Computed values

Co3Fe3Si2 [P-4m2, #115], transition: Curie by PBE force theorem, mean field → mean-field Curie temperature from the magnetic force theorem 1468 K
FeMnNa4O6 [C2, #5] by r2SCAN+U → crystallographic density Dx 3.92 g/cc
MgMn4Te5 [P4/nmm, #129] by r2SCAN → crystallographic density Dx 4.92 g/cc, formation energy with respect to competing phases 35 meV per atom, E_coh per atom 3.26 eV/atom
O6WY2 [P212121, #19], spin-paired calculation by r2SCAN → average volume per atom 13 A^3/atom; vs measured: O6WY2 (P212121): volume 12.98 Å³/atom (diffraction)